Calculated properties

We ran PBEsol on N_S (site 1 of 2) in 4H-ZnS (No. 186) (substituted fraction x = 1/16) and found that its lattice parameter a is 3.735 Å, its lattice parameter c is 12.29 Å, its mean distance between the dopant and its 4 nearest neighbours is 1.957 Å and its relative change in volume per atom is -3.035 %.

We ran rSCAN on neutral V_Ge in ordered Si0.875Ge0.125 (No. 215) (32-atom host supercell, Ge-rich regime) (remark: doubtful: it includes the strain energy of another functional's geometry) and found that its formation energy E_f is 4.16 eV.

We ran r2SCAN on Nb_Zr (8-fold site) in ordered Zr0.75Ti0.25O2 (No. 121) (substituted fraction x = 1/12) and found that its lattice parameter a is 5.043 Å, its lattice parameter c is 10.41 Å, its mean distance between the dopant and its 8 nearest neighbours is 2.172 Å and its relative change in volume per atom is -0.539 %.

When the (10-10) face of FeCrTe2 (No. 164) (thickness t = 3.5 Å) is calculated with SevenNet-l3i5 (machine-learned potential), the E_surf is 0.50 J m-2.

We ran r2SCAN on InScO3 (No. 33) and found that its CBM effective mass is 0.38 m_0.

We ran PBEsol on Si_As in In2NAs (No. 115) (substituted fraction x = 1/8) and found that its DOS within ~0.4 eV of E_F is 0.242 states/eV per atom.

We ran rev-vdW-DF2 on Bi_Se (site 6 of 7) in ordered PtS0.6Se1.4 (No. 156) (substituted fraction x = 1/21) and found that its DOS within ~0.4 eV of E_F is 0.280 states/eV per atom.

When the (1 0 0) face of Pt2Mo-type Ni2V (No. 71) (thickness t = 3.7 Å) is calculated with r2SCAN, the E_vac − E_F is 4.49 eV.

When GaFeLuO4 (No. 8) is calculated with AM05, the max. atomic spin moment m_s is 3.273 Bohr magnetons.

We ran MACE-MPA-0 (machine-learned potential) on CaSO3 (No. 62) and found that its ΔH_f is -2.29 eV per atom. In the lab, CaSO3 (phase not stated) shows a formation enthalpy of -1156 kJ/mol (298 K).

When WN (No. 186) is calculated with MACE-MPA-0 (machine-learned potential), the average volume per atom is 12.0 Å³ per atom. In experiments on WN (P-6m2), the volume is 10.23 Å³/atom (diffraction).

We ran LDA on a neutral Pd interstitial in Pd (Fm-3m) (27-atom cell) (remark: doubtful) and found that its DOS within ~0.4 eV of E_F is 1.442 states/eV per atom.

We ran vdW-DF-cx on Ta3NbV2N6 (P321) (remark: doubtful: it includes the strain energy of another functional's geometry) and found that its energy relative to the composition-weighted average of TaNbN2 and TaVN2 in their P321 forms is 16.88 meV/atom.

When the (11-20) surface of Hg2SSe (P3m1) (6.5 Å film) is calculated with HSEsol, the VBM depth below vacuum is 6.35 eV.

We ran vdW-DF-C09 on the (0 1 0) face of TaLaO4 (No. 13) (thickness t = 17.0 Å) and found that its calculated smallest direct gap is 3.847 eV.

When Al2NiNb (No. 119) is calculated with PET-OMat-S (machine-learned potential), the average volume per atom is 14.8 Å³ per atom.

We ran PBE+D3(BJ) on neutral V_Se (site 2 of 3) in SnSSe (No. 156) (relative to the pure elements, supercell of 36 atoms) and found that its formation energy E_f is 1.38 eV.

When the (1 0 0) face of Mo3Nb2 (No. 12) (thickness t = 13.1 Å) is calculated with PBE, the DOS within ~0.2 eV of E_F is 0.756 states/eV per atom.

We ran PBE on neutral Ta_Si (site 1 of 3) in TaSiC2 (No. 156) (relative to the pure elements, supercell of 36 atoms) and found that its formation energy E_f is -0.09 eV.

We ran PBEsol on Se_Te in NiSc6Te2 (No. 157) (substituted fraction x = 1/6) and found that its substitutional energy is -0.48 eV.

We ran r2SCAN on Ta4ZrC5 (No. 166) and found that its lattice parameter a is 3.186 Å and its lattice parameter c is 39.07 Å.

When neutral V_Te (site 2 of 4) in Cd3SeTe2 (No. 156) (relative to the pure elements, supercell of 36 atoms) is calculated with PBEsol (remark: doubtful), the formation energy E_f is 2.54 eV.

When neutral V_Rh in Pt2Rh (No. 164) (biaxially strained by +1.5% in the (0001) plane ({111} in cubic notation), cell of 27 atoms, rhodium-rich conditions) is calculated with PBE, the formation energy E_f is 1.30 eV.

When Fe3Mn (No. 65) is calculated with MEAM (force field), the shear modulus (VRH average) is 77.11 GPa and the Young's modulus (Voigt–Reuss–Hill average) is 200.1 GPa.

We ran PET-OMat-S (machine-learned potential) on Ag3Pt (Pm-3m) and found that its ΔH_f is -0.01 eV per atom.

When B2NP (No. 160) is calculated with HSE06, the calculated electronic band gap is 1.11 eV.

We ran PBE on the (10-10) face of 4H-SiC (No. 186) (slab thickness 8.0 Å, H-passivated) and found that its electron affinity χ is 2.27 eV.

When the (110) surface of BC2N (P2221) (7.7 Å film) is calculated with MS2, the VBM depth below vacuum is 5.26 eV.

When neutral V_Au in Tl2Au (No. 140) (24-atom host supercell, Tl-rich regime) is calculated with r2SCAN, the formation energy E_f is 0.23 eV.

We ran r2SCAN+rVV10 on an isolated sheet of Sb2GaP2As (No. 8) (1 monolayer) and found that its calculated electronic band gap is 0.62 eV.

When Pb2Si4C3Ge3 (Cm) is calculated with PET-OMat-S (machine-learned potential), the highest Γ-point phonon frequency of the simulation cell is 776.6 cm-1.

We ran PBE on ordered TiSi0.5Ge0.5 (No. 187) and found that its calculated electronic band gap is 0.00 eV.